Computed values

At the GGA-PBEsol level, 1:2 ordered perovskite barium cobalt niobate shows a mean atomic volume of 13.3 Å3/atom.

At the BLYP level, orthorhombic ordered Mg₀.₄Zn₀.₆O (Imm2) (-1.5% equibiaxial strain in (001)) (remark: doubtful) shows a harmonic mean of the directional hole effective masses of 0.875 mₑ.

According to GGA-PBEsol, TiCoGe (P-62m) (at 2.5 GPa) has a reflectivity at 589 nm of 55.89 %, a n(589 nm) of 3.563, a 589 nm extinction coefficient of 3.389, a n(193 nm) of 1.770 and a 193 nm extinction coefficient of 1.985.

At the r²SCAN+D3(BJ) level, cinnabar-type mercury oxide (-1.5% equibiaxial strain in (10-10)) shows an elastic strain energy of 1.986 meV atom⁻¹ and an average of the two in-plane principal stresses (tension taken as positive) of -1.136 GPa.

At the PET-OMat-S (machine-learned potential) level, trigonal TaTiZr₂S₈ (P-3m1) (remark: doubtful: it includes the strain energy of another functional's geometry) shows an E_form of -1.32 eV atom⁻¹.

At the PET-MAD-S 1.6 (machine-learned potential) level, orthorhombic Sn₂AlZnBa₃ (Imm2) (remark: without LO-TO splitting) shows a highest Γ-point phonon frequency of 267 cm-1.

At the GGA-PBEsol level, Cu2TlSe2 (I4/mmm) shows an E_form of -0.24 eV atom⁻¹. Experiment gives it a formation enthalpy of -118.6 kJ/mol (298 K, EMF of cells with a Cu+ solid electrolyte).

At the r²SCAN level, K2Li2HfS4 (C2/m) (remark: doubtful) shows an average electron effective mass of 0.55 mₑ.

At the GGA-PBEsol level, hexagonal Mn₅Si₃ (P6₃/mcm) (remark: doubtful: the average over energy may be far from the value at the Fermi level itself, and can even change the other way) shows a DOS within ~0.4 eV of EF of 1.181 states/eV per atom.

According to HSE12s, monoclinic Zn₆AuRuSr₂ (C2/m) (remark: doubtful) has a calculated E_gap of 0.00 eV.

At the PET-MAD-S 1.6 (machine-learned potential) level, Li2HgSiSe3Te (Cm) shows a lowest optical-branch frequency at the BZ center (negative for an imaginary mode) of 36.73 cm-1.

According to vdW-DF-cx, tetragonal GaCuMg₄ (I422) has a DOS within ~0.2 eV of EF of 0.372 states/eV per atom.

At the GGA-PBEsol level, tetragonal Co₈Fe (I4/mmm) shows a second-order elastic constant C13 of 196.2 GPa, a second-order elastic constant C33 of 323.4 GPa, a second-order elastic constant C44 of 155.1 GPa, a maximum atom-resolved spin moment of 2.574 Bohr magnetons, a polycrystalline Poisson's ratio ν (Hill average) of 0.301 and a longitudinal wave velocity of the polycrystalline aggregate of 6.454 km/s.

At the HSE level, cubic Na₂Se (disodium selenide) (Pn-3m) (remark: doubtful) shows a harmonic mean of the directional hole effective masses of 1.311 mₑ.

At the SevenNet-l3i5 (machine-learned potential) level, tetragonal Al₆NiIrCu₄ (P4mm) shows a lowest optical-branch frequency at the BZ center (negative for an imaginary mode) of 41.47 cm-1.

At the r²SCAN level, orthorhombic Ga₃PAs₂ (Immm) (fixed In₃PAs₂ cell) shows a mean nearest-neighbor separation of 2.680 angstrom and a mean distance d_avg of the 6 nearest atoms from the Ga site of 2.816 angstrom.

At the WC level, Pt6AgAu (P4/mmm) (+3% biaxial strain in the (001) plane, other dimensions held) shows a DOS within ~0.2 eV of EF of 1.012 states/eV per atom.

At the HSE level, monoclinic ordered CuBS₁.₅Se₀.₅ (C2) (C2 configuration, 42% heteroatomic pairs) shows a calculated E_gap of 2.66 eV.

According to HSE, monoclinic GaAuNa₂F₆ (C2/m) (+1% equibiaxial strain in (100)) has a calculated E_gap of 4.53 eV.

According to GGA-PBEsol, monoclinic TiCr₂Te₂Se₂ (Cm) (under uniaxial strain of -1% in the [100] direction) has a mean atomic volume of 20.8 Å3/atom.

At the GGA-PBEsol level, tetragonal RuIr₅Ta₂Ge₄ (I4/mmm) (+0.8% equibiaxial strain in (001)) shows a mean atomic volume of 14.6 Å3/atom.

At the HSE06+D3 level, orthorhombic BiNS₂F₆ (Cmmm) (remark: doubtful: two programs disagree under rev-vdW-DF2) shows a lattice parameter a of 7.647 angstrom and a b of 7.762 angstrom.

At the HSE level, CaZnCdSO6 (R3) shows a mass per unit volume of 5.375 g cm⁻³, a mean nearest-neighbor separation of 1.821 angstrom, a lattice parameter a of 5.344 angstrom, a cell length c of 12.96 angstrom and a mean distance d_avg of the 6 nearest atoms from the S site of 1.671 angstrom.

At the r²SCAN level, orthorhombic HgCdMgSe₃ (C222₁) shows a mass per unit volume of 5.638 g cm⁻³, a mean nearest-neighbor separation of 2.601 angstrom, a lattice parameter a of 6.094 angstrom, a b of 18.19 angstrom, a cell length c of 6.102 angstrom and a mean distance d_avg of the 4 nearest atoms from the Se site of 2.637 angstrom.